DFT (r2SCAN) gives VIn4 in Im-3m a volume per atom of 25.3 Å³ per atom. DFT-PBEsol gives LaRuAsO in P4/nmm a volume per atom of 17.6 Å³ per atom. DFT (r2SCAN) gives TaTi3Mo2Pt2 in I4mm a volume per atom of 15.9 Å³ per atom. Experiment gives CuInSe2 (I-42d) a volume of 24.30 Å³/atom (293 K, diffraction). PBE0-1/3 predicts that chalcopyrite CuInSe2 in I-42d has a volume per atom of 24.7 Å³ per atom. DFT (r2SCAN) gives ScGa2AlO6 in C2/c a volume per atom of 10.8 Å³ per atom. SG4 gives Sc2LiAgHf2Se8 in Imm2 a volume per atom of 23.9 Å³ per atom. Experiment gives VO (Fm-3m) a volume of 8.74 Å³/atom (diffraction). DFT (r2SCAN) predicts that VO in P4/nmm has a volume per atom of 8.8 Å³ per atom. Measurements on Cr2N (P-31m) find a volume of 9.97 Å³/atom (diffraction). DFT (r2SCAN) predicts that β-Cr2N in P-31m has a volume per atom of 9.5 Å³ per atom.